1. YScInN3 in Imm2, orthorhombic: r²SCAN formation energy per atom -1.35 eV atom⁻¹
2. PdNb2O3S3 in Cm, monoclinic: DFT-LDA density of states N(E) averaged over approximately EF ± 0.4 eV 0.125 states/eV per atom
3. ZrTe5 in Cmcm, orthorhombic, substitutional tungsten impurity at the zirconium site, 1 in 6: PBE0 net magnetic moment of the simulation cell (spin only) 3.999 μB, maximum site-projected spin moment 1.004 μB
4. ordered Ge0.5Si0.5P in Cm, monoclinic: PBE+D3(BJ) (remark: doubtful) electron band mass 0.31 m_0
5. PtSSe in P2/m, monoclinic, substitutional antimony impurity at the selenium site, 25% Sb: PBE+D3(BJ) cell length a 4.872 Å, unit-cell edge length b 3.689 Å, unit cell dimension c 6.387 Å, average of the 3 shortest interatomic distances from the doping site 2.656 Å, relative change in mean atomic volume 2.560 %
6. ordered Sc0.5In0.5N in C2/m, monoclinic: GGA-PBEsol cell length a 10.70 Å, unit-cell edge length b 3.236 Å, unit cell dimension c 5.573 Å, volumetric mass density 6.546 g/cm^3, mean nearest-neighbour distance 2.255 Å, angle between the a and c axes of the conventional cell 99.21 deg
7. Mg6Zn5In in Imm2, orthorhombic: GGA-PBEsol (remark: doubtful: it includes the strain energy of another functional's geometry) formation energy per atom -0.01 eV atom⁻¹
8. ZrMoIr2Si2 in Pmn21, orthorhombic, (100) surface, 3.8 Å film: DFT-LDA (remark: doubtful: it includes the strain energy of another functional's geometry) E_surf 2.89 J/m²
9. RuNi in C2/m, monoclinic, (100) surface, 16.7 Å film: PBE+D2 electron work function 4.97 eV
10. Hf2InC MAX phase in P63/mmc, B substituting for C, 25% B: PW91 density of states N(E) averaged over approximately EF ± 0.4 eV 0.352 states/eV per atom
11. TaMo3S8 in P-6m2, hexagonal: GFN1-xTB (tight binding) density of states N(E) averaged over approximately EF ± 0.4 eV 0.193 states/eV per atom
12. TiAlAs in Fdd2, (010) surface, 11.1 Å film: GGA-PBE electron work function 3.83 eV
13. α-Ga2O3 in R-3c, rhombohedral, (10-11) surface, 4.2 Å film: GGA-PBE mean nearest-neighbour distance 1.820 Å, geometric slab thickness excluding atomic radii 4.131 Å, minimum nearest-neighbour distance 1.772 Å
14. InGa2Al3N6 in Pm, monoclinic, neutral vacancy on the aluminum sublattice (site 2 of 3), 24-atom cell: GGA-PBEsol (remark: doubtful: the moment doesn't fit the electron count, so bands are partly filled on this k-mesh) net magnetic moment of the simulation cell (spin only) 2.63 μB, maximum site-projected spin moment 0.473 μB
15. LiCuAg6O4 in C2, monoclinic: LDA+U computed max. energy gap near EF 0.288 eV, computed electronic gap between occupied and empty levels 0.288 eV
16. CdSc2O4 in Fd-3m, cubic, neutral vacancy on the scandium sublattice, 28-atom cell: DFT-LDA (remark: doubtful) net magnetic moment of the simulation cell (spin only) 0.000 μB, maximum site-projected spin moment 0.000 μB
17. 1T-PtSe2 in P-3m1, trigonal, 2D form, 2 layers: LDA (VWN) computed energy gap 0.16 eV [measured: PtSe2 (P-3m1): band gap = 1.1 eV (film, 2 layers, 77 K, scanning tunnelling spectroscopy)]
18. hcp Mg, (0001) surface, 15.5 Å film: PBE+D3(BJ) (remark: doubtful: it includes the strain energy of another functional's geometry) E_surf 0.79 J/m² [measured: Mg (P63/mmc): mean surface energy = 0.79 J/m²]
19. Ta2NbGe6 in C222, orthorhombic: GGA-PBEsol density of states N(E) averaged over approximately EF ± 0.2 eV 0.394 states/eV per atom
20. ordered AlAs0.75P0.25 in P-43m, cubic, neutral interstitial hydrogen, 32-atom cell: PBEsol0 (remark: doubtful: the moment doesn't fit the electron count, so bands are partly filled on this k-mesh) computed max. energy gap near EF 1.534 eV, computed electronic gap between occupied and empty levels 0.000 eV, net magnetic moment of the simulation cell (spin only) 0.750 μB, maximum site-projected spin moment 0.107 μB
21. CoCu in P-6m2, hexagonal, (11-20) surface, 4.9 Å film: GGA-PBEsol electron work function 4.52 eV
22. Tl3Al3P3SbAs2 in P31m, trigonal, neutral vacancy on the arsenic sublattice, 36-atom cell: GGA-PBEsol maximum atomic displacement in the host lattice 0.977 Å
23. corundum-type In2O3 in R-3c, (10-11) surface, 4.6 Å film: GGA-PBE E_surf 1.03 J/m²
24. AgAl in R-3m, rhombohedral, (10-11) surface, 7.7 Å film: DFT-LDA computed energy gap 0.00 eV